Computed values

According to HSE06, Rb2CdSnTe4 in I-42m has a calculated band gap of 1.7 eV.

At the r²SCAN+SOC level, Rh3 Ta1 in R-3m shows an energy of formation of -0.6 eV per atom.

At the HSE06 level, a (11-20)-oriented surface of Cd1 Mg2 O4 Zn1 in P3m1 (8.3-Å-thick slab) shows an electron affinity of 3.4 eV.

At the HSE06 level, substitutional Hg on the Na site in Cl6 Fr2 Na1 Tl1 in Fm-3m (substituted fraction x = 1/4) shows a substitution energy of 3.2 eV.

According to PBEsol, Al2 Ga2 N1 P3 in Cm has a calculated band gap of 0.0 eV.

At the PET-MAD-S 1.6 (machine-learned potential) level, ordered Sn₁.₅Si₅.₅C in P3m1 shows a shear modulus (Hill average) of 46.92 GPa, a Young's modulus (Hill average) of 119.2 GPa, an elastic constant C11 of 141.6 GPa, an elastic constant C12 of 53.90 GPa, an elastic constant C13 of 46.54 GPa and an elastic constant C33 of 211.0 GPa.

At the r²SCAN level, a (100)-oriented surface of Co1 Ge1 Zr1 in P4/nmm (7.6-Å-thick slab) shows a work function of 3.9 eV.

According to HISS, a (001)-oriented surface of C1 N2 Ti3 in Cmcm (8.5-Å-thick slab) has a calculated band gap of 0.0 eV.

At the HSE06 level, a neutral vacancy on the Ge sublattice (site 2 of 6) in C1 Ge6 Si5 Sn2 in P1 (28 atoms per supercell) shows a calculated gap between filled and empty levels of 0.000 eV.

According to PBEsol, substitutional Cl on the O site in At2 Bi3 Li1 O4 in C2 (substituted fraction x = 1/12) (remark: doubtful) has a substitution energy of 2.4 eV.

At the r²SCAN level, a neutral vanadium-on-Ag antisite in Ag1 Pd1 S4 V2 in P-3m1 (32-atom cell, μ_i = μ_i(pure element)) (remark: doubtful) shows a defect formation energy of 0.8 eV.

At the HSE06 level, Ca2 Li1 N1 Se1 in C2/m shows a calculated band gap of 1.9 eV.

At the HISS level, a (100)-oriented surface of ordered Cd₀.₅Zn₀.₅O in Pna2₁ (8.8-Å-thick slab) shows an ionization potential of 6.8 eV.

According to HSE06, substitutional Al on the Zn site in Au2 Ba3 P4 Zn2 in P-3m1 (substituted fraction x = 1/8) has a substitution energy of 0.1 eV.

At the PBEsol level, a (110)-oriented surface of cesium sodium iron chloride double perovskite in Fm-3m (14.5-Å-thick slab) shows a calculated band gap of 0.3 eV. Experimentally, bulk Cs2NaFeCl6 (Fm-3m) has a band gap of 2.07 eV.

At the B3LYP level, a neutral vacancy on the Sn sublattice (site 2 of 2) in Pt1 Se8 Sn2 Ti1 in P3m1 (36 atoms per supercell) (remark: doubtful: the moment doesn't fit the electron count, so bands are partly filled on this k-mesh) shows a calculated gap between filled and empty levels of 0.000 eV, a net spin moment of the cell of 1.5 μB and a largest spin moment on one atom of 0.193 μB.